When Zr2Ni9Pt [P-4m2] is calculated with r²SCAN, the theoretical band gap is 0.00 eV.
We ran r²SCAN on TlKO₂ [I4̄2d] and found that its theoretical band gap is 0.86 eV.
We ran r²SCAN+U+rVV10 on PdNiCs₂Cl₆ [Fm3̄m] and found that its theoretical band gap is 0.58 eV.
When AlGaPt [F4̄3m] is calculated with PBEsol, the theoretical band gap is 0.00 eV.
When Cs2CeI4Br2 [I4/mmm] is calculated with r²SCAN+rVV10, the theoretical band gap is 0.87 eV.
When MnLi₂O₃ [Fddd] is calculated with r²SCAN+U, the theoretical band gap is 2.65 eV. In the lab, MnLi2O3 (C2/m) shows a band gap of 2.17 eV (powder, diffuse reflectance).
When Cu₃Mo₂O₁₀H₂ [P1̄] is calculated with r²SCAN, the theoretical band gap is 1.28 eV.
We ran r²SCAN on MnAs₂O₆ [P3̄1m] and found that its theoretical band gap is 1.91 eV.
We ran PBE+U on YNiO3 [Pm-3m] and found that its theoretical band gap is 0.00 eV.
When InCs₃As₂ [Ibam] is calculated with HSE06, the theoretical band gap is 1.18 eV.
We ran PBE on CuNd₂KSe₄ [Cmcm] (remark: 4f levels left out) and found that its theoretical band gap is 0.80 eV.
We ran PBE on YB₂Se [I4/mmm] and found that its theoretical band gap is 0.00 eV.
When Ga₂Sr₃P₄ [C2/c] is calculated with DD-RSH-CAM with spin-orbit coupling, the theoretical band gap is 1.94 eV.
We ran HSE06 on ordered Rb₀.₆K₀.₄I [C2/m] and found that its theoretical band gap is 4.95 eV.
When FeMgP [P6̄2m] is calculated with r²SCAN, the theoretical band gap is 0.07 eV.
When Y₃La₂P₄ [R3̄m] is calculated with r²SCAN, the theoretical band gap is 0.00 eV.
We ran PBE on Al₂NaI₇ [Fdd2] and found that its theoretical band gap is 3.62 eV.
We ran HSE06 on NbCu₂LiS₄ [I4̄] and found that its theoretical band gap is 1.64 eV.
When Cd₂BiAgSe₄ [P3m1] is calculated with HSE06, the theoretical band gap is 1.35 eV.
When MnO2 [Pa-3] is calculated with r²SCAN, the theoretical band gap is 1.27 eV. When MnO2 (β) is measured, the band gap is 0.26 eV (thermal gap from intrinsic conduction, intrinsic conductivity vs temperature).
When SnBaLi₂Se₄ [I4̄2m] is calculated with HSE06, the theoretical band gap is 2.60 eV. Experiment gives it a band gap of 2.18 eV (powder).
We ran r²SCAN on LaMg2Zn4 [P4/nmm] and found that its theoretical band gap is 0.00 eV.
We ran HSE06 on IrPS [P213] and found that its theoretical band gap is 2.68 eV.
When SrSiF₆ [F4̄3m] is calculated with PBE0, the theoretical band gap is 10.87 eV.
We ran HSE06 on Li5SCl3 [P3m1] and found that its theoretical band gap is 5.00 eV.
When Ca2Mn3Sb2O12 [R3] is calculated with r²SCAN, the theoretical band gap is 1.65 eV.
When Li₃BN₂ [P4₂/mnm] is calculated with r²SCANh, the theoretical band gap is 4.71 eV.
When BiAu3S3 [P-3m1] is calculated with HSE06, the theoretical band gap is 1.27 eV.
When double perovskite NbCrSr₂O₆ is calculated with HSE06, the theoretical band gap is 3.31 eV. Experiment gives it a band gap of 2.36 eV (diffuse reflectance).
When Rb2Mn5O8 [C2] is calculated with r²SCAN, the theoretical band gap is 1.82 eV.
When Cr₃InMg₂S₈ [R3̄m] is calculated with r²SCAN, the theoretical band gap is 1.88 eV.
When Tc₃S₂Br₅ [R3] is calculated with HSE06, the theoretical band gap is 1.95 eV.